Simulation summary

ordered Ba0.5Sr0.5Cl2 (P4/mmm), (101) face, d_slab = 16.3 Å; PBEsol+D3; ionisation energy 6.97 eV
Ta2W2Mo (Fmm2); PET-MAD-S 1.6 (machine-learned potential); bulk modulus K 182 GPa
CaCu2O3 (Pmmn), Al_Cu center, substituted fraction x = 1/8; GGA-PBE; density of electronic states g(E) within roughly 0.4 eV on either side of the Fermi level 0.316 states/eV per atom
CdZn2Te3 (P63mc), Cu_Zn center (site 1 of 2), substituted fraction x = 1/12; r²SCAN; substitution energy E_sub 1.38 eV
tetragonal AgGaS2, (110) face, d_slab = 6.1 Å; PBE0@PBE; calculated lowest direct band-gap energy E_dir 3.766 eV [expt.: bulk AgGaS2 (I-42d): band gap 2.7 eV (77 K, photoluminescence excitation)]
β-Ga2O3 (C2/m), (100) face, d_slab = 17.9 Å; RPBE (remark: doubtful: it includes the strain energy of another functional's geometry); γ_surf 0.29 J/m^2
L12 Fe3Ni, (111) face, d_slab = 8.0 Å; WC; work function Φ 5.04 eV
wurtzite ZnS, (10-10) face, d_slab = 13.0 Å; revPBE+D3; γ_surf 0.76 J/m^2
PbSiGe2 (P-4m2), Ga substituting for Pb, 12.5% Ga; GGA-PBE (remark: doubtful); density of electronic states g(E) within roughly 0.4 eV on either side of the Fermi level 0.161 states/eV per atom
Ta3NbC4 (Cmmm), neutral Nb-on-Ta antisite (site 1 of 2), 32-atom cell; r²SCAN; density of electronic states g(E) within roughly 0.4 eV on either side of the Fermi level 0.316 states/eV per atom
YPtSb (F-43m), (110) surface, 13.8 Å film; HSE06; calculated electronic band gap 0.20 eV [expt.: bulk YPtSb (F-43m): band gap 0.16 eV (high-temperature resistivity)]
SnPbSSe, neutral S_Se center in a sheet, simulation box of 36 atoms; LDA; vertical distance between the top and bottom atoms 2.842 Å; average displacement of first-nearest-neighbor atoms away from the defect site -0.048 Å; displacement d_max of the most displaced host atom 0.087 Å
InGaO3 (R-3), neutral In interstitial, 40-atom cell, from the pure elements; SevenNet-l3i5 (machine-learned potential); ΔEf 5.65 eV
Al3BP4 (P-43m); GGA-PBEsol; volume per atom 18.0 A^3/atom
ordered Ba0.25Sr0.75FI, isolated sheet; GGA-PBEsol (remark: doubtful: the cell and its end members may not have kept one structure); alloy formation energy referenced to the corresponding SrFI and BaFI sheets 8.249 meV/atom
YSc2Sb3 (Immm); MACE-MPA-0 (machine-learned potential); heat of formation -1.00 eV/atom
Li2AuGa (F-43m), (110) surface, 6.5 Å film; r²SCAN; γ_surf 0.92 J/m^2
tetragonal SrTiO3, (100) face, d_slab = 5.6 Å; MACE-MPA-0 (machine-learned potential); γ_surf 0.79 J/m^2
ordered GaSe0.75S0.25, neutral Se_Ga center (site 4 of 4) in a sheet, simulation box of 32 atoms; GGA-PBEsol; total magnetization of the cell 1 μB; largest atomic spin magnetic moment 0.142 μB
K3Cl2Br (Immm), (001) face, d_slab = 13.8 Å; PBE+D3 (remark: doubtful: it includes the strain energy of another functional's geometry); γ_surf 0.38 J/m^2
W4BO (I-4m2), (100) face, d_slab = 8.7 Å; RPBE; density of electronic states g(E) within roughly 0.2 eV on either side of the Fermi level 0.515 states/eV per atom
MgSnO2 (P21/m), (010) face, d_slab = 3.5 Å; GGA-PBE (remark: doubtful: it includes the strain energy of another functional's geometry); γ_surf 0.76 J/m^2
α-CdSO4, (100) face, d_slab = 6.6 Å; SevenNet-l3i5 (machine-learned potential); γ_surf 0.31 J/m^2
CrZrN2 (P4/mmm), (110) surface, 4.4 Å film; GGA-PBEsol; density of electronic states g(E) within roughly 0.2 eV on either side of the Fermi level 0.464 states/eV per atom; spin polarization around the Fermi energy 15.32 %; largest atomic spin magnetic moment 1.943 μB